Cu2NiO3 [Pmmn, No. 59] by r²SCAN -> V/N 10 Å³/atom
TbScAgGa3 [P3m1, No. 156] by r²SCAN -> V/N 20 Å³/atom
Zn2As2O7 [C2/c] by r²SCAN -> V/N 12 Å³/atom
NaHgIn [P-6m2, No. 187] by r²SCAN -> V/N 25 Å³/atom
CuVO3 [P-1, No. 2] by r²SCAN+U -> V/N 13 Å³/atom
Ca6MgAg2 [Immm] by r²SCAN -> V/N 33 Å³/atom
trirutile-type lithium hexafluoromolybdate(IV) by r²SCAN -> V/N 11 Å³/atom; vs lab value: volume = 11.21 Å³/atom (diffraction)
Y3O4Br [Cmcm, No. 63] by r²SCAN -> V/N 17 Å³/atom
Hf2MoGe2 [P4/mbm, No. 127] by r²SCAN -> V/N 17 Å³/atom
CuMn2O5 [C2/c, No. 15] by r²SCAN+U -> V/N 10 Å³/atom
rhombohedral bismuth iron oxide [R3c, No. 161] by r²SCAN+U+rVV10 -> V/N 12 Å³/atom; vs lab value: volume = 12.40 Å³/atom (10 K, diffraction)
IrAsS [Pca2_1, No. 29] by r²SCAN -> V/N 16 Å³/atom
DyYO3 [C2] by r²SCAN -> V/N 15 Å³/atom
Ba3Sc4O9 [R-3, No. 148] by r²SCAN -> V/N 14 Å³/atom
potassium tetrasilicate wadeite by r²SCAN+rVV10 -> V/N 12 Å³/atom; vs lab value: volume = 12.00 Å³/atom (diffraction)
MgCuAs [F-43m] by r²SCAN -> V/N 17 Å³/atom; vs lab value: MgCuAs (P4/nmm): volume = 16.31 Å³/atom (diffraction)
Cu2HgO4 [C2/m, No. 12] by r²SCAN -> V/N 14 Å³/atom
Sc2TaOs3 [Cmmm, No. 65] by r²SCAN -> V/N 16 Å³/atom
ScTe2 [Pnma] by r²SCAN+U+rVV10 -> V/N 31 Å³/atom
AgGeON [Pmc2_1, No. 26] by HSE06 -> V/N 15 Å³/atom
AcHf2N3 [P-3m1, No. 164] by r²SCAN -> V/N 14 Å³/atom
Li2InAlSe4 [I-4, No. 82] by r²SCAN+rVV10 -> V/N 24 Å³/atom
ZrVO4 [C2/c, No. 15] by r²SCAN -> V/N 10 Å³/atom
Li2SrSiTe4 [I-42m, No. 121] by r²SCAN+rVV10 -> V/N 30 Å³/atom
CaAuIn [Pnma] by r²SCAN -> V/N 24 Å³/atom; vs lab value: volume = 23.72 Å³/atom (diffraction)
SrSn3Te4 [R-3m, No. 166], no spin by r²SCAN+rVV10 -> V/N 33 Å³/atom
Ba6YMn(BO3)6 [P-1, No. 2] by r²SCAN+U -> V/N 14 Å³/atom
Ni7Cu5 [Pmm2, No. 25] by r²SCAN -> V/N 11 Å³/atom
ordered YSe0.8S0.2 [R-3m, No. 166] by r²SCAN+rVV10 -> V/N 23 Å³/atom
Sc4Ge3 [I-43d, No. 220] by r²SCAN -> V/N 20 Å³/atom
Co4InO8 [F-43m, No. 216] by r²SCAN+U -> V/N 11 Å³/atom
AgScS2 [P-3m1, No. 164] by r²SCAN -> V/N 19 Å³/atom